Calculations on InGaTeS5 in P1, #1 with r2SCAN0 yield a calculated band gap of 3.7 eV.

Calculations on Hf4Pt3NiGe4 in R3m, #160 with DFT (PBEsol) yield an elastic constant C13 of 106.2 GPa, an elastic constant C33 of 274.2 GPa, an elastic constant C44 of 64.24 GPa, a Poisson's ratio (Hill average) of 0.313, a longitudinal speed of sound in a polycrystal of 4.508 km/s and a transverse speed of sound in a polycrystal of 2.350 km/s.

Calculations on B2NP in R3m, #160 (+4.5% biaxial strain in the (10-10) plane) with DFT (PBEsol) yield a lowest optical phonon at the zone centre (negative if imaginary) of 295.9 cm⁻¹.

With DFT (PBEsol), we obtain for YPdAl5 in P4/mmm, #123 a formation energy of -0.5 eV per atom.

With r2SCAN meta-GGA, we obtain for NaGaS2 in I-42d, #122 (remark: without LO-TO splitting) a highest zone-center phonon of 375 cm⁻¹.

With r2SCAN meta-GGA, we obtain for Mg6GeO8 in Fm-3m, #225 (-4.5% biaxial strain in the (001) plane) (remark: without LO-TO splitting) a highest zone-center phonon of 676 cm⁻¹.

Calculations on NaGeCl3 in R3c (+1.5% biaxial strain in the (0001) plane) with DFT (PBEsol) yield a lowest optical phonon at the zone centre (negative if imaginary) of 46.13 cm⁻¹, a mean electronic relative permittivity of 3.317, a long-wavelength refractive index (mean over directions) of 1.821 and a birefringence (extraordinary less ordinary index) of -0.018.

Calculations on BaSrPtGe in R3m, #160 with DFT-LDA yield a formation energy of -0.7 eV per atom.

With HSE06 hybrid DFT, we obtain for B3 BeSe (+1% biaxial strain in the (001) plane) a calculated smallest direct gap of 5.240 eV. As measured, unstrained BeSe (zincblende, F-43m) has a smallest direct gap of 5.5 eV (direct gap at zone centre).

Calculations on PdNiGeSi in Pmc2_1, #26 with OFR2 yield a density of states within about 0.2 eV of the Fermi level of 0.281 states/eV per atom.

Calculations on B11 TiAg in P4/nmm (+2.4% uniaxial strain along [110]) with r2SCAN meta-GGA yield a lowest optical phonon at the zone centre (negative if imaginary) of 87.44 cm⁻¹.

Calculations on KIF2 in P6_3/mmc, #194 with DFT (PBEsol) yield a lowest optical phonon at the zone centre (negative if imaginary) of -31.40 cm⁻¹.

Calculations on Tl2Ga2SSe3 in R3m with DFT-LDA yield a volume of 25 Å³ per atom.

Calculations on spinel Ni2GeO4 (+2% biaxial strain in the (001) plane) with PET-OMat-S (machine-learned potential) yield a lowest optical phonon at the zone centre (negative if imaginary) of 141.9 cm⁻¹.

With DFT (PBEsol), we obtain for NaAgHgSiTe4 in I-4, #82 a formation energy of -0.2 eV per atom.

With PET-OMat-S (machine-learned potential), we obtain for antiperovskite Mn4N in Pm-3m a volume of 11 Å³ per atom. Experimentally, it has a volume of 11.57 Å³/atom (diffraction).

With DFT (PBEsol), we obtain for Pb3Se4 in C2/m, #12 (on the lattice of Sn3Se4) (remark: without LO-TO splitting) a highest zone-center phonon of 161 cm⁻¹.

Calculations on Ta2W2Cu in I4/mmm, #139 with PET-OMat-S (machine-learned potential) yield a formation energy of 0.1 eV per atom.

With PBEsol+DMFT, we obtain for Zr3TaNi2 in Fmm2, #42 a largest lasting moment of a d shell in the paramagnet of 0.036 μB, a largest instantaneous moment of a d shell of 1.048 μB and a mass enhancement of the quasiparticles of 1.044.

With MACE-MPA-0 (machine-learned potential), we obtain for In3AlP3Sb in R3m, #160 a lowest optical phonon at the zone centre (negative if imaginary) of 36.65 cm⁻¹.

Calculations on ordered MgSe0.2Te0.8 in I-4m2, #119 with DFT (PBEsol) yield a volume of 32 Å³ per atom.

With MACE-MPA-0 (machine-learned potential), we obtain for ZnPbF6 in R-3, #148 (+3% uniaxial strain along [1-100], other dimensions held) (remark: without LO-TO splitting) a highest zone-center phonon of 497 cm⁻¹.

With MS-PBEl, we obtain for MgZrAuAg in F-43m a formation energy of -0.5 eV per atom.

With DFT-LDA, we obtain for Ta3Ni in Pm-3n, #223 (on the lattice of V3Ni) a magnetic moment of 0.0 μB per atom.

Calculations on Pd4Ge in Cmmm, #65 with PET-OMat-S (machine-learned potential) (remark: without LO-TO splitting) yield a highest zone-center phonon of 227 cm⁻¹.

Calculations on YAlO3 in R-3, #148 with PET-OMat-S (machine-learned potential) yield a volume of 12 Å³ per atom. Experimentally, YAlO3 (P63/mmc) has a volume of 12.34 Å³/atom (diffraction).

With r2SCAN meta-GGA, we obtain for MgTa2O6 in P4_2/mnm, #136 (+3% biaxial strain in the (001) plane) a calculated smallest direct gap of 3.264 eV. In the lab, MgTa2O6 (P42/mnm) shows an optical gap of 4.28 eV (at an unstated temperature, from the absorption edge in transmission, on a single crystal).

Calculations on MnFe2Co3 in P4/mmm with MS1 (remark: doubtful: it includes the strain energy of another functional's geometry) yield a formation energy of -0.3 eV per atom.

Calculations on Ag2Sc2S3Se in C2, #5 with optB88-vdW yield a calculated band gap of 1.7 eV.

With DFT (PBEsol), we obtain for Ba2SiS4 in P2_1/m, #11 a static dielectric constant of 13.

With PET-OMat-S (machine-learned potential), we obtain for KBeN in Cmce, #64 (remark: doubtful: it relaxed to a cell whose proportions differ from the given one's by over 8%) a shear modulus (Hill average) of 34.34 GPa, a Young's modulus (Hill average) of 79.58 GPa, a Poisson's ratio (Hill average) of 0.159, a longitudinal speed of sound in a polycrystal of 6.139 km/s, a transverse speed of sound in a polycrystal of 3.909 km/s and an elastic Debye temperature of 515.4 K.

With DFT (PBEsol), we obtain for CdZn3Se3Te in R3m, #160 a hole mass (harmonic mean over directions) of 0.199 m_e, a shear modulus (Hill average) of 22.99 GPa, a Young's modulus (Hill average) of 60.81 GPa, an elastic constant C11 of 94.54 GPa and an elastic constant C12 of 43.20 GPa.